ReCO4N3H6 (P-1): theory against experiment

Volume
- calculated, rVV10: 10.16 Å³/atom
- calculated, PET-OMat-S+D3(BJ) (machine-learned potential): 10.26 Å³/atom
- calculated, r2SCAN+rVV10: 9.9 Å³/atom
- calculated, r2SCAN+D3(BJ): 9.908 Å³/atom
- experiment: 10.30 Å³/atom (100 K, diffraction)